| formula | symmetry | system | experiment | theory | theoretical smallest direct gap [eV] |
|---|---|---|---|---|---|
| Lu2Si2O7 | C2/m | - | optical gap 7.15 eV (10 K, exciton peak in synchrotron VUV luminescence excitation) | HSE06@PBE | 6.621 |
| zinc-blende indium(III) nitride | - | - | band gap 0.61 eV (zincblende, direct) | HSE06 | 0.404 |
| Ba3P4(010) | Fdd2, No. 43 | t_film = 9.2 Å | - | PBE+D4 | 0.664 |
| ferroelectric LiTaO3 | R3c | (11-20) surface, 7.7 Å film | bulk LiTaO3 (R3c): smallest direct gap 4.9 eV (298 K) | PBE0@PBE | 5.680 |
| alpha-tellurium monoiodide | - | - | optical gap 1.32 eV (α, optical) | PBE0@PBE | 1.841 |
| MgO2Sn | P2_1/m, No. 11 | - | - | r²SCAN | 2.594 |
| AsBrSn2 | Pmn2_1, No. 31 | atomically thin sheet, 1 monolayer | - | HSE06@PBE | 1.333 |
| MoSe3TeW | Pmc2_1, No. 26 | atomically thin sheet, 1 monolayer | - | GLLB-SC | 2.095 |